Computed values

compound; space group; case; method; remark; highest Γ-point phonon frequency [1/cm]; experiment
ordered Hf0.2Zr0.8S0.6Se1.4; P3m1; [11-20] axis strained uniaxially by +2%; CHGNet 0.3.0+D3(BJ) (machine-learned potential); without LO-TO splitting; 286; -
ZnPdPtZr; F-43m; -; hybrid DFT (HSE06); without LO-TO splitting; 188; -
InAlGe2; P4/mmm; on the lattice of InAlSn2; PET-MAD-S 1.6 (machine-learned potential); without LO-TO splitting; 194; -
beta-GaS; P63/mmc; +2.25% shear strain between [1-100] and [11-20]; rVV10; without LO-TO splitting; 343; unstrained GaS (β, P63/mmc): highest zone-centre phonon 360.6 cm⁻¹ (single crystal, 298 K, A1g, highest Raman-active mode, Raman scattering)
AgPdO2; Pmmm; +2% equibiaxial strain in (001); BEEF-vdW; without LO-TO splitting; 501; -
VS; Pnma; shear strain of +0.75% between the [001] and [100] directions; DFT-PBEsol; without LO-TO splitting; 416; -
NbCsCl6; R-3; -; hybrid DFT (HSE06); without LO-TO splitting; 368; -
In2CuAsSe2; I-4m2; -; DFT-PBEsol; without LO-TO splitting; 219; -
TlK4F5; I4; at the lattice parameters of Rb4TlF5; DFT-PBEsol; without LO-TO splitting; 191; -
IrSF; P3m1; under an applied pressure of 2 GPa; vdW-DF-C09; without LO-TO splitting; 472; -
Cd2MgS3; P-3m1; -; DFT (r2SCAN); without LO-TO splitting; 323; -
NbCa5O6; C2/m; -; DFT-PBEsol; without LO-TO splitting; 434; -
ScCa2BiO6; R3; +2.25% shear strain between [0001] and [11-20]; DFT (r2SCAN); without LO-TO splitting; 675; -
GaB2N2P; I-4m2; -; SevenNet-0 (machine-learned potential); "doubtful: it relaxed to a cell whose proportions differ from the given one's by over 8%; without LO-TO splitting"; 725; -
Ga2CuIr2MnTi2; P-4m2; -; DFT-PBEsol; without LO-TO splitting; 309; -
Ge3Si2C; P3m1; +1% biaxial strain in the (10-10) plane; SevenNet-0 (machine-learned potential); without LO-TO splitting; 671; -
ZrRb2Cl2Br4; C2/m; ε = +2% along [010], all other strain components zero; DFT (r2SCAN); without LO-TO splitting; 305; -
zinc-blende BeSe; F-43m; at 10 GPa; PBEsol+D3(BJ); without LO-TO splitting; 605; BeSe (F-43m): highest zone-centre phonon 501 cm⁻¹ (film, Raman scattering)
ordered MgSe0.5Te0.5; R-3m; [1-100] axis strained uniaxially by -0.5%; DFT-PBEsol; without LO-TO splitting; 304; -
Zn5PdNi; P4/mmm; -; MACE-MPA-0 (machine-learned potential); "doubtful: it relaxed to a cell whose proportions differ from the given one's by over 8%; without LO-TO splitting"; 233; -
Sn2Co2Ge; P-3m1; at the lattice parameters of Co2Al2Ge; hybrid DFT (HSE06); without LO-TO splitting; 348; -
Ca3Mg2Cu2P4; P-3m1; -; DFT (r2SCAN); without LO-TO splitting; 365; -
2H-VTe2; -; -; rVV10; without LO-TO splitting; 272; -
AlPt2Zr2Sb; I-42d; at the lattice parameters of Zr2Ni2AlSb; hybrid DFT (HSE06); without LO-TO splitting; 374; -